DFT results

GePbCSn [P3m1]
functional: r2SCAN meta-GGA
V/N: 24 Å^3/atom

AuMg5 [R32]
functional: PET-OMAD-S (machine-learned potential)
V/N: 20 Å^3/atom

Ga2NaKTe4 [I422], uniaxial [110] strain of +2%
functional: DFT (PBEsol)
V/N: 30 Å^3/atom

FeB-type TiSi [Pnma], uniaxial [100] strain of -1%
functional: DFT (PBE)
V/N: 15 Å^3/atom

bcc Cs, -1.5% equibiaxial strain in (111)
functional: DFT (PBE)
V/N: 115 Å^3/atom
lab value: unstrained Cs (Im-3m): volume 110.45 Å³/atom (5 K, diffraction)

Al10MoW [P312], -2% equibiaxial strain in (10-10)
functional: EAM (force field)
V/N: 17 Å^3/atom

In2Cd3GeO8 [Cm]
functional: SevenNet-0 (machine-learned potential)
V/N: 14 Å^3/atom

SnGe7Si4 [P3m1]
functional: DFT (PBEsol)
V/N: 23 Å^3/atom

MgTe [P63mc], 1.5 GPa
functional: DFT (PBE)
V/N: 33 Å^3/atom

SnGe7Pb4 [Cm]
functional: MACE-MPA-0 (machine-learned potential)
V/N: 30 Å^3/atom

NbBa2ScO6 [P4/mmm]
functional: MACE-MPA-0 (machine-learned potential)
V/N: 15 Å^3/atom

WNbS2Se2 [P-6m2]
functional: PBE+D3(BJ)
V/N: 19 Å^3/atom

Zn2Mg2S3Se [Pm]
functional: DFT (PBE)
V/N: 22 Å^3/atom

Sn2CS2 [I4/mmm]
functional: DFT-LDA
V/N: 17 Å^3/atom

Sn5Si3 [P3m1], +1.5% equibiaxial strain in (0001)
functional: PW91
V/N: 31 Å^3/atom

In2Cu2Se3S [C2]
functional: DFT (PBE)
V/N: 24 Å^3/atom

InLiSeTe [I212121], +1.5% equibiaxial strain in (001)
functional: AM05
V/N: 30 Å^3/atom

4H(b)-TaSe2
functional: DFT-LDA
V/N: 20 Å^3/atom
lab value: volume 21.75 Å³/atom (diffraction)

AlGaIn2O6 [Cm]
functional: r2SCAN meta-GGA
V/N: 12 Å^3/atom

AlNb4N5 [R-3m]
functional: DFT-LDA
V/N: 10 Å^3/atom

Cu4BN2Cl [P4/mmm]
functional: DFT (PBEsol)
V/N: 12 Å^3/atom

Mo6W [Fmmm]
functional: PET-MAD-S 1.6 (machine-learned potential)
V/N: 16 Å^3/atom

SnPb2ZnO5 [P3m1], +1.6% equibiaxial strain in (0001)
functional: rev-vdW-DF2
V/N: 16 Å^3/atom

CoNiCu2 [P3m1], -3% biaxial strain in the (0001) plane
functional: DFT (PBE)
V/N: 11 Å^3/atom